{"compound": "PtSSe", "system": "isolated sheet, ε_biax = +3% in plane", "method": "r2SCAN", "average nearest-neighbor distance ⟨d_NN⟩ [Å]": 2.451, "thickness excluding van der Waals radii [Å]": 2.533, "shortest Se–X distance (X in the first shell) [Å]": 2.518, "longest Se–X distance (X = first-shell neighbor) [Å]": 2.534}
{"compound": "HfSiC2", "space_group": "P-4m2, #115", "method": "r2SCAN+rVV10", "lowest optical-branch frequency at the BZ center (negative for an imaginary mode) [cm-1]": 225.9}
{"compound": "SrCo2As2", "space_group": "I4/mmm", "system": "+4.5% shear strain between [001] and [110]", "method": "PBE", "net spin moment [Bohr magnetons per atom]": 0.18}
{"compound": "AlInO3", "space_group": "R3c, #161", "method": "PBEsol", "orientationally averaged effective hole mass (harmonic average) [m0]": 2.688, "shear modulus (VRH average) [GPa]": 101.8, "modulus of elasticity (Hill average) [GPa]": 257.1, "C11 [GPa]": 375.9, "C12 [GPa]": 155.3}
{"compound": "WAs2", "space_group": "C2/m", "method": "PBEsol", "remark": "doubtful: it includes the strain energy of another functional's geometry", "formation energy from the elements [eV atom⁻¹]": -0.06}
{"compound": "Sc5AlN6", "space_group": "C2/m", "system": "-0.5% uniaxial strain along [100]", "method": "PBE", "remark": "doubtful: the gap is so narrow that the bands may be inverted", "orientationally averaged effective hole mass (harmonic average) [m0]": 0.403}
{"compound": "RuCo3GeSi3", "space_group": "R3, #146", "system": "biaxially strained by +0.75% in the (0001) plane", "method": "PBEsol", "net spin moment [Bohr magnetons per atom]": 0.11}
{"compound": "NbW2S5Se", "system": "isolated sheet, uniaxial Δa/a_0 = +3%, with a the shortest lattice vector", "method": "PBEsol", "remark": "doubtful", "electron work function [eV]": 5.83}
{"compound": "KLaCrO4", "space_group": "I4mm", "method": "PBE", "remark": "doubtful", "N(E) within ~0.4 eV of E_F [states/eV per atom]": 0.455, "spin polarization ratio near the Fermi energy [%]": 99.05}
{"compound": "Sn8S7Se", "space_group": "Fmm2, #42", "method": "rev-vdW-DF2", "ρ [g/cm3]": 5.297, "average nearest-neighbor distance ⟨d_NN⟩ [Å]": 2.619, "lattice constant a [Å]": 8.241, "lattice constant b [Å]": 8.260, "cell length c [Å]": 23.08, "average distance from the Sn site to its 5 nearest neighbors [Å]": 2.868}
{"compound": "In4GaP3Sb2", "space_group": "R3m, #160", "system": "biaxially strained by -1.5% in the (0001) plane", "method": "PBEsol", "mean atomic volume [Å³ per atom]": 27.3}
{"compound": "fluorite CdF2", "space_group": "Fm-3m, #225", "system": "under biaxial strain of +2% in the (111) plane, other dimensions fixed", "method": "PBE", "calculated minimum direct band gap [eV]": 3.284, "expt.": "unstrained CdF2 (Fm-3m): smallest direct gap 8.7 eV"}